| Crystal | Space group | Case | measured | Method | Remark | Result |
|---|---|---|---|---|---|---|
| ordered SnSe0.5Te0.5 | P4/mmm | +0.75% biaxial strain in the (100) plane | - | r²SCAN | - | c-axis lattice parameter 6.263 Å; calculated density 6.106 g/cm³; ⟨dNN⟩ 3.105 Å; shortest center-to-vertex distance in the Sn coordination polyhedron 3.105 Å; longest Sn–neighbour distance in the first coordination sphere 3.132 Å; out-of-plane strain ε⊥ for the (100) orientation -0.498 % |
| ZnPbO2 | P4mm | -1% uniaxial strain along [100] | - | rev-vdW-DF2 | - | c-axis lattice parameter 4.076 Å; calculated density 7.723 g/cm³; ⟨dNN⟩ 2.115 Å; shortest center-to-vertex distance in the O coordination polyhedron 2.019 Å; longest O–neighbour distance in the first coordination sphere 2.048 Å; mean transverse strain ε_trans 0.528 % |
| PbGe2SnTe5 | P3m1 | at 1 GPa | - | rev-vdW-DF2 | doubtful | c-axis lattice parameter 17.00 Å |
| KO3Br | R3m | +1.6% uniaxial strain along [1-100] | unstrained KO3Br (R3m): a = 6.014, c = 8.156 Å | PBE | doubtful | c-axis lattice parameter 8.737 Å |
| PbMgSSe | P-6m2 | - | - | rev-vdW-DF2 | doubtful | c-axis lattice parameter 13.52 Å |
| Ta5N6 | P6_3/mcm | -0.8% uniaxial strain along [11-20] | unstrained Ta5N6 (P63/mcm): a = 5.176, c = 10.353 Å (diffraction) | PBE | - | c-axis lattice parameter 10.47 Å; calculated density 13.38 g/cm³; ⟨dNN⟩ 2.150 Å; shortest center-to-vertex distance in the Ta coordination polyhedron 2.136 Å; longest Ta–neighbour distance in the first coordination sphere 2.206 Å; mean transverse strain ε_trans 0.203 % |
| PbTiS3 | R3m | +3% uniaxial strain along [11-20] | unstrained PbTiS3 (tetragonal): density 5.6 g/cm³ (experimental density) | rev-vdW-DF2 | - | c-axis lattice parameter 29.35 Å; calculated density 5.221 g/cm³; ⟨dNN⟩ 2.529 Å; shortest center-to-vertex distance in the Pb coordination polyhedron 2.636 Å; longest Pb–neighbour distance in the first coordination sphere 2.646 Å; mean transverse strain ε_trans -0.857 % |
| Fe2Mo | P6_3/mmc | -1% uniaxial strain along [11-20] | unstrained Fe2Mo (P63/mmc): a = 4.745, c = 7.734 Å (powder) | PBE | doubtful | c-axis lattice parameter 7.811 Å; calculated density 9.426 g/cm³; ⟨dNN⟩ 2.432 Å; shortest center-to-vertex distance in the Mo coordination polyhedron 2.707 Å; longest Mo–neighbour distance in the first coordination sphere 2.911 Å; mean transverse strain ε_trans 0.277 % |
| Mg2Zn3O5 | R-3m | +1% uniaxial strain along [11-20] | - | PBE | - | c-axis lattice parameter 37.18 Å; calculated density 5.390 g/cm³; ⟨dNN⟩ 2.134 Å; shortest center-to-vertex distance in the Mg coordination polyhedron 2.115 Å; longest Mg–neighbour distance in the first coordination sphere 2.151 Å; mean transverse strain ε_trans -0.267 % |
| Ni3Au3Sn2 | R-3m | +2% biaxial strain in the (10-10) plane | - | r²SCAN | - | c-axis lattice parameter 24.63 Å; calculated density 12.70 g/cm³; ⟨dNN⟩ 2.596 Å; shortest center-to-vertex distance in the Sn coordination polyhedron 2.480 Å; longest Sn–neighbour distance in the first coordination sphere 2.958 Å; out-of-plane strain ε⊥ for the (10-10) orientation -2.765 % |
| ordered Hf0.5Zr0.25Ti0.25O2 | I-4 | +2.4% biaxial strain in the (100) plane | - | PBEsol | - | c-axis lattice parameter 10.61 Å; calculated density 7.749 g/cm³; ⟨dNN⟩ 1.970 Å; shortest center-to-vertex distance in the Ti coordination polyhedron 1.823 Å; longest Ti–neighbour distance in the first coordination sphere 1.904 Å |
| ordered Ta0.5Nb0.5N | P-6m2 | +2.4% biaxial strain in the (10-10) plane | - | PBEsol | - | c-axis lattice parameter 5.663 Å; calculated density 11.64 g/cm³; ⟨dNN⟩ 2.201 Å; shortest center-to-vertex distance in the Ta coordination polyhedron 2.200 Å; longest Ta–neighbour distance in the first coordination sphere 2.228 Å; out-of-plane strain ε⊥ for the (10-10) orientation -1.478 % |
| WTeMo2O12 | P4 | -0.75% biaxial strain in the (100) plane | - | r²SCAN | - | c-axis lattice parameter 7.646 Å; calculated density 5.547 g/cm³; ⟨dNN⟩ 1.846 Å; shortest center-to-vertex distance in the Te coordination polyhedron 1.893 Å; longest Te–neighbour distance in the first coordination sphere 1.933 Å; out-of-plane strain ε⊥ for the (100) orientation 0.321 % |
| NdIr3B2 | P6/mmm | +2.4% uniaxial strain along [11-20] | - | PBEsol | - | c-axis lattice parameter 2.888 Å; calculated density 15.29 g/cm³; ⟨dNN⟩ 2.299 Å; shortest center-to-vertex distance in the B coordination polyhedron 2.177 Å; longest B–neighbour distance in the first coordination sphere 2.189 Å; mean transverse strain ε_trans -0.635 % |
| ordered ScGa0.5Al0.5O3 | P-6m2 | -2.4% uniaxial strain along [11-20] | - | PBEsol | - | c-axis lattice parameter 11.70 Å; calculated density 4.445 g/cm³; ⟨dNN⟩ 1.934 Å; shortest center-to-vertex distance in the Al coordination polyhedron 1.860 Å; longest Al–neighbour distance in the first coordination sphere 1.874 Å; mean transverse strain ε_trans 0.796 % |
| ZrRuN2 | R-3m | +1.5% uniaxial strain along [11-20] | - | PBEsol | - | c-axis lattice parameter 13.21 Å; calculated density 8.791 g/cm³; ⟨dNN⟩ 2.169 Å; shortest center-to-vertex distance in the Ru coordination polyhedron 2.145 Å; longest Ru–neighbour distance in the first coordination sphere 2.160 Å; mean transverse strain ε_trans -0.413 % |
| wurtzite MgTe | - | +1.5% biaxial strain in the (10-10) plane | unstrained MgTe (wurtzite, P63mc): a = 4.53, c = 7.34 Å, density 3.85 g/cm³ | PBE | - | c-axis lattice parameter 7.611 Å; calculated density 3.605 g/cm³; ⟨dNN⟩ 2.821 Å; shortest center-to-vertex distance in the Te coordination polyhedron 2.821 Å; longest Te–neighbour distance in the first coordination sphere 2.845 Å; out-of-plane strain ε⊥ for the (10-10) orientation -1.449 % |
| ZnIn2GeO6 | P-6m2 | - | - | r²SCAN | doubtful | c-axis lattice parameter 11.96 Å |
| PbSnO3 | P4mm | - | - | r²SCAN | doubtful | c-axis lattice parameter 4.124 Å |
| MoSi2-type TaNi2 | - | +1.5% biaxial strain in the (100) plane | unstrained TaNi2 (I4/mmm): a = 3.16, c = 7.95 Å (diffraction) | PBE | - | c-axis lattice parameter 8.009 Å; calculated density 12.33 g/cm³; ⟨dNN⟩ 2.605 Å; shortest center-to-vertex distance in the Ta coordination polyhedron 2.605 Å; longest Ta–neighbour distance in the first coordination sphere 2.675 Å; out-of-plane strain ε⊥ for the (100) orientation -2.018 % |
| Ti2NbRu4Al | R-3m | -0.8% biaxial strain in the (11-20) plane | - | PBE | - | c-axis lattice parameter 21.27 Å; calculated density 8.825 g/cm³; ⟨dNN⟩ 2.616 Å; shortest center-to-vertex distance in the Nb coordination polyhedron 2.635 Å; longest Nb–neighbour distance in the first coordination sphere 2.674 Å; out-of-plane strain ε⊥ for the (11-20) orientation 0.668 % |
| Be12Ti | I4/mmm | +2.25% biaxial strain in the (100) plane | unstrained Be12Ti (I4/mmm): a = 7.35, c = 4.19 Å (powder diffraction), density 2.28 g/cm³ (ceramic) | PBE | - | c-axis lattice parameter 4.259 Å; calculated density 2.227 g/cm³; ⟨dNN⟩ 2.192 Å; shortest center-to-vertex distance in the Ti coordination polyhedron 2.553 Å; longest Ti–neighbour distance in the first coordination sphere 2.822 Å; out-of-plane strain ε⊥ for the (100) orientation -0.241 % |
| Hf4NbN5 | I4/mmm | -2.4% biaxial strain in the (100) plane | - | PBE | - | c-axis lattice parameter 22.11 Å; calculated density 13.04 g/cm³; ⟨dNN⟩ 2.198 Å; shortest center-to-vertex distance in the N coordination polyhedron 2.156 Å; longest N–neighbour distance in the first coordination sphere 2.249 Å; out-of-plane strain ε⊥ for the (100) orientation 1.922 % |
| Mg2TiGeO6 | R3 | -1.6% biaxial strain in the (10-10) plane | - | PBE | - | c-axis lattice parameter 13.70 Å; calculated density 4.363 g/cm³; ⟨dNN⟩ 1.904 Å; shortest center-to-vertex distance in the Mg coordination polyhedron 2.023 Å; longest Mg–neighbour distance in the first coordination sphere 2.202 Å; out-of-plane strain ε⊥ for the (10-10) orientation 1.177 % |